Simulation summary

According to DFT-r2SCAN, SrPd2P2 (P4/nmm) has an average volume per atom of 18 Å³/atom. Experiment gives SrPd2P2 (I4/mmm) a volume of 17.48 Å³/atom (diffraction).

At the r2SCAN+U level, tetragonal BeCrO<sub>4</sub> (I-4) shows an average volume per atom of 15 Å³/atom.

At the DFT-r2SCAN level, orthorhombic LaPdAl<sub>2</sub> (Cmcm) shows an average volume per atom of 22 Å³/atom.

According to DFT-r2SCAN, orthorhombic RbTaWO<sub>6</sub> (Imma) has an average volume per atom of 15 Å³/atom.

At the DFT-r2SCAN level, rhombohedral Re<sub>4</sub>As<sub>6</sub>Se<sub>3</sub> (R3m) shows an average volume per atom of 19 Å³/atom.

At the r2SCAN+rVV10 level, tetragonal HfHg (P4/mmm) shows an average volume per atom of 20 Å³/atom.

At the DFT-r2SCAN level, cubic LiPaO<sub>3</sub> (Pm-3m) shows an average volume per atom of 16 Å³/atom.

At the optB86b-vdW level, TlBiCl6 (C2) shows an average volume per atom of 30 Å³/atom.

At the DFT-PBE level, rhombohedral Cs<sub>2</sub>Ba<sub>5</sub>Au<sub>11</sub>Sn<sub>2</sub> (R-3m) shows an average volume per atom of 33 Å³/atom.

At the rev-vdW-DF2 level, rhombohedral Pb<sub>6</sub>SiI<sub>14</sub> (R-3) shows an average volume per atom of 42 Å³/atom.

According to DFT-r2SCAN, pyrochlore Cd<sub>2</sub>Nb<sub>2</sub>O<sub>7</sub> has an average volume per atom of 13 Å³/atom. In experiments on Cd2Nb2O7 (Fd-3m), the volume is 12.67 Å³/atom (diffraction).

According to HSE06+D3, orthorhombic Li<sub>2</sub>PdCl<sub>6</sub> (Pnnm) has an average volume per atom of 20 Å³/atom.

At the DFT-r2SCAN level, orthorhombic CsCuHfTe<sub>3</sub> (Cmcm) shows an average volume per atom of 33 Å³/atom.

According to DFT-PBE, orthorhombic BaSn (Cmcm) has an average volume per atom of 40 Å³/atom. Measurements on BaSn (Cmcm) find a volume of 38.53 Å³/atom (diffraction).

At the DFT-PBE level, hexagonal LaCrGe<sub>3</sub> (P6<sub>3</sub>/mmc) shows an average volume per atom of 19 Å³/atom. In experiments on it, the volume is 19.20 Å³/atom (295 K, diffraction).

According to DFT-r2SCAN, orthorhombic NaNO<sub>2</sub> (Imm2) has an average volume per atom of 13 Å³/atom. As measured, it has a volume of 13.00 Å³/atom (30 K, diffraction).

According to DFT-r2SCAN, cubic CdZn<sub>3</sub>Se<sub>4</sub> (P-43m) has an average volume per atom of 24 Å³/atom.

At the DFT-PBE level, B2 PdCu shows an average volume per atom of 14 Å³/atom. Measurements on it find a volume of 13.34 Å³/atom (diffraction).

According to r2SCAN+rVV10, hexagonal CsPd<sub>3</sub>Pb<sub>5</sub> (P6/mmm) has an average volume per atom of 28 Å³/atom.

According to r2SCAN+rVV10, tetragonal NaAu<sub>2</sub>TaS<sub>4</sub> (I-42m) has an average volume per atom of 22 Å³/atom.

According to DFT-r2SCAN, Ba3AuH5 (P-6m2) has an average volume per atom of 20 Å³/atom.

According to r2SCAN+rVV10, monoclinic BeGa<sub>2</sub>Br<sub>4</sub> (P2<sub>1</sub>) has an average volume per atom of 28 Å³/atom.

At the r2SCAN+rVV10 level, cubic Tc<sub>3</sub>Pt (Pm-3m) shows an average volume per atom of 14 Å³/atom.

At the DFT-r2SCAN level, rhombohedral RbCu<sub>6</sub>Sb<sub>2</sub> (R-3m) shows an average volume per atom of 21 Å³/atom.

According to DFT-r2SCAN, monoclinic TlAlCr<sub>2</sub>O<sub>8</sub> (C2/m) has an average volume per atom of 15 Å³/atom.

At the DFT-HSE06 level, monoclinic Zn<sub>3</sub>Be<sub>2</sub>Te<sub>5</sub> (C2) shows an average volume per atom of 26 Å³/atom.

According to r2SCAN+rVV10, hexagonal BaPtZn (P6<sub>3</sub>/mmc) has an average volume per atom of 26 Å³/atom.

At the DFT-r2SCAN level, cubic BaRh<sub>2</sub> (Fd-3m) shows an average volume per atom of 20 Å³/atom.

At the DFT-r2SCAN level, monoclinic La<sub>4</sub>Ni<sub>2</sub>CdSn (P2<sub>1</sub>/m) shows an average volume per atom of 28 Å³/atom.

According to r2SCAN+rVV10, orthorhombic BaCa<sub>2</sub>Pt<sub>3</sub> (Cmcm) has an average volume per atom of 25 Å³/atom.

At the DFT-PBEsol level, tetragonal NiBe<sub>2</sub> (I4/mmm) shows an average volume per atom of 8 Å³/atom.

At the DFT-PBEsol level, monoclinic MgAs<sub>2</sub>O<sub>6</sub> (C2/c) shows an average volume per atom of 13 Å³/atom.